Simulation summary

- Cd4 Cu3 [I4/mmm]: PET-MAD-S 1.6 (machine-learned potential) elastic constant C44 29.81 GPa, Poisson's ratio (Hill average) 0.382, longitudinal speed of sound in a polycrystal 3.465 km/s, transverse speed of sound in a polycrystal 1.516 km/s, elastic Debye temperature 200.1 K
- MnIn2 [P4/mmm]: PET-OMat-S (machine-learned potential) elastic constant C44 44.10 GPa, Poisson's ratio (Hill average) 0.334, longitudinal speed of sound in a polycrystal 5.082 km/s, transverse speed of sound in a polycrystal 2.537 km/s, elastic Debye temperature 311.3 K
- Cd2Hg2STe3 [P3m1]: SevenNet-0 (machine-learned potential) elastic constant C44 7.68 GPa, Poisson's ratio (Hill average) 0.393, longitudinal speed of sound in a polycrystal 2.657 km/s, transverse speed of sound in a polycrystal 1.115 km/s, elastic Debye temperature 115.7 K
- Au1 Pt2 Sc1 [P4/mmm]: PET-OMAD-S (machine-learned potential) elastic constant C44 99.03 GPa, Poisson's ratio (Hill average) 0.304, longitudinal speed of sound in a polycrystal 4.240 km/s, transverse speed of sound in a polycrystal 2.250 km/s, elastic Debye temperature 297.1 K
- ordered In0.8Al0.2Sb [R-3m]: PET-MAD-S 1.6 (machine-learned potential) elastic constant C44 37.73 GPa, Poisson's ratio (Hill average) 0.292, longitudinal speed of sound in a polycrystal 3.603 km/s, transverse speed of sound in a polycrystal 1.954 km/s, elastic Debye temperature 216.0 K
- Er2CCl2 [P-3m1]: MACE-MPA-0+D3(BJ) (machine-learned potential) elastic constant C44 8.40 GPa, Poisson's ratio (Hill average) 0.226
- Co4 Cu1 Ni1 [P-6]: PBEsol elastic constant C44 84.98 GPa, Poisson's ratio (Hill average) 0.310, longitudinal speed of sound in a polycrystal 6.166 km/s, transverse speed of sound in a polycrystal 3.236 km/s, elastic Debye temperature 491.3 K
- Co7Pb [I4/mmm]: EAM (force field) elastic constant C44 51.80 GPa, Poisson's ratio (Hill average) 0.386, longitudinal speed of sound in a polycrystal 4.556 km/s, transverse speed of sound in a polycrystal 1.962 km/s, elastic Debye temperature 277.9 K
- Al4 Cd1 Sb4 Se1 [R3m]: SevenNet-0 (machine-learned potential) elastic constant C44 14.72 GPa, Poisson's ratio (Hill average) 0.348, longitudinal speed of sound in a polycrystal 3.983 km/s, transverse speed of sound in a polycrystal 1.921 km/s, elastic Debye temperature 206.8 K
- Lu1 Pt5 [P6/mmm]: PET-OMat-S (machine-learned potential) elastic constant C44 68.01 GPa, Poisson's ratio (Hill average) 0.333, longitudinal speed of sound in a polycrystal 3.992 km/s, transverse speed of sound in a polycrystal 1.996 km/s, elastic Debye temperature 253.6 K
- Cr1 Nb2 V1 [P4/mmm], on the lattice of Nb2VMo: MACE-MPA-0 (machine-learned potential) elastic constant C44 5.97 GPa, Poisson's ratio (Hill average) 0.417
- Li2AgAsI6 [R-3]: MACE-MPA-0 (machine-learned potential) elastic constant C44 4.25 GPa, Poisson's ratio (Hill average) 0.319, longitudinal speed of sound in a polycrystal 2.306 km/s, transverse speed of sound in a polycrystal 1.190 km/s, elastic Debye temperature 123.3 K
- Cs1 H6 Ta1 [R-3]: PET-MAD-S 1.6 (machine-learned potential) (remark: doubtful) elastic constant C44 16.69 GPa, Poisson's ratio (Hill average) 0.078, longitudinal speed of sound in a polycrystal 2.939 km/s, transverse speed of sound in a polycrystal 1.989 km/s, elastic Debye temperature 216.9 K
- Ge1 S2 [P3121]: PET-MAD-S 1.6 (machine-learned potential) elastic constant C44 21.44 GPa, Poisson's ratio (Hill average) 0.313, longitudinal speed of sound in a polycrystal 3.908 km/s, transverse speed of sound in a polycrystal 2.038 km/s, elastic Debye temperature 237.4 K; vs experimental value: Ge1 S2 (amorphous): Debye temperature = 170 K (low-temperature limit)
- Pt1 Si3 Sr1 [I4mm]: PET-OMat-S (machine-learned potential) elastic constant C44 57.60 GPa, Poisson's ratio (Hill average) 0.282, longitudinal speed of sound in a polycrystal 4.995 km/s, transverse speed of sound in a polycrystal 2.752 km/s, elastic Debye temperature 343.2 K; vs experimental value: Debye temperature = 343 K (polycrystal, calorimetric, low-temperature heat capacity)
- Fe4 Mg1 Ti3 [R-3m]: EAM (force field) elastic constant C44 42.74 GPa, Poisson's ratio (Hill average) 0.342, longitudinal speed of sound in a polycrystal 6.095 km/s, transverse speed of sound in a polycrystal 2.990 km/s, elastic Debye temperature 407.5 K
- In1 Sc2 Te1 [R3m]: PET-OMAD-S (machine-learned potential) elastic constant C44 43.38 GPa, Poisson's ratio (Hill average) 0.295, longitudinal speed of sound in a polycrystal 4.293 km/s, transverse speed of sound in a polycrystal 2.316 km/s, elastic Debye temperature 265.4 K
- ordered HgSe0.5Te0.5 [R3m]: PET-OMat-S (machine-learned potential) elastic constant C44 12.60 GPa, Poisson's ratio (Hill average) 0.327, longitudinal speed of sound in a polycrystal 2.730 km/s, transverse speed of sound in a polycrystal 1.384 km/s, elastic Debye temperature 142.8 K
- ordered Cd0.5Hg0.5S0.5Te0.5 [P3m1]: LDA elastic constant C44 11.60 GPa, Poisson's ratio (Hill average) 0.373, longitudinal speed of sound in a polycrystal 3.243 km/s, transverse speed of sound in a polycrystal 1.457 km/s, elastic Debye temperature 159.2 K
- Y4HfRh5 [P4/mmm]: PET-OMat-S (machine-learned potential) elastic constant C44 39.04 GPa, Poisson's ratio (Hill average) 0.353, longitudinal speed of sound in a polycrystal 4.359 km/s, transverse speed of sound in a polycrystal 2.080 km/s, elastic Debye temperature 258.1 K
- K2 O1 [P42/mnm]: MACE-MPA-0 (machine-learned potential) elastic constant C44 11.56 GPa, Poisson's ratio (Hill average) 0.313
- Lu1 Sc1 Te2 [P-3m1]: PET-OMat-S (machine-learned potential) elastic constant C44 52.40 GPa, Poisson's ratio (Hill average) 0.329, longitudinal speed of sound in a polycrystal 3.601 km/s, transverse speed of sound in a polycrystal 1.819 km/s, elastic Debye temperature 203.4 K
- Ni1 Sn4 [P3121]: PET-OMat-S (machine-learned potential) elastic constant C44 23.98 GPa, Poisson's ratio (Hill average) 0.336, longitudinal speed of sound in a polycrystal 3.376 km/s, transverse speed of sound in a polycrystal 1.677 km/s, elastic Debye temperature 195.4 K
- Ba1 Mn4 P4 Y1 [P4/mmm]: SevenNet-l3i5 (machine-learned potential) elastic constant C44 49.55 GPa, Poisson's ratio (Hill average) 0.270, longitudinal speed of sound in a polycrystal 5.367 km/s, transverse speed of sound in a polycrystal 3.014 km/s, elastic Debye temperature 392.2 K
- Ni3Cu5 [P4mm]: EAM (force field) elastic constant C44 92.86 GPa, Poisson's ratio (Hill average) 0.324, longitudinal speed of sound in a polycrystal 5.102 km/s, transverse speed of sound in a polycrystal 2.603 km/s, elastic Debye temperature 383.5 K
- KHF2 [C2/m], on the lattice of TlHF2: SevenNet-0 (machine-learned potential) elastic constant C44 4.95 GPa, Poisson's ratio (Hill average) 0.227, longitudinal speed of sound in a polycrystal 3.398 km/s, transverse speed of sound in a polycrystal 2.019 km/s, elastic Debye temperature 245.4 K
- O4 Pb1 Sr3 [Pm-3m]: PBEsol elastic constant C44 47.51 GPa, Poisson's ratio (Hill average) 0.263, longitudinal speed of sound in a polycrystal 5.088 km/s, transverse speed of sound in a polycrystal 2.887 km/s, elastic Debye temperature 371.8 K
- HfTi4W5 [P4/mmm]: SevenNet-0 (machine-learned potential) elastic constant C44 43.20 GPa, Poisson's ratio (Hill average) 0.410, longitudinal speed of sound in a polycrystal 4.448 km/s, transverse speed of sound in a polycrystal 1.738 km/s, elastic Debye temperature 230.8 K
- Co10 Nb1 Ti1 [R-3]: SevenNet-l3i5 (machine-learned potential) elastic constant C44 53.90 GPa, Poisson's ratio (Hill average) 0.351, longitudinal speed of sound in a polycrystal 5.131 km/s, transverse speed of sound in a polycrystal 2.456 km/s, elastic Debye temperature 361.1 K
- Cs3O4F [I4/mmm]: SevenNet-0 (machine-learned potential) elastic constant C44 6.61 GPa, Poisson's ratio (Hill average) 0.294, longitudinal speed of sound in a polycrystal 2.869 km/s, transverse speed of sound in a polycrystal 1.550 km/s, elastic Debye temperature 174.0 K
- Ba2 O1 Pb2 Sb2 [I4/mmm]: SevenNet-l3i5 (machine-learned potential) elastic constant C44 10.20 GPa, Poisson's ratio (Hill average) 0.350, longitudinal speed of sound in a polycrystal 2.767 km/s, transverse speed of sound in a polycrystal 1.328 km/s, elastic Debye temperature 140.3 K
- Ag1 Li1 Sc2 Se4 [I-4]: MACE-MPA-0 (machine-learned potential) elastic constant C44 11.79 GPa, Poisson's ratio (Hill average) 0.382, longitudinal speed of sound in a polycrystal 3.371 km/s, transverse speed of sound in a polycrystal 1.476 km/s, elastic Debye temperature 163.7 K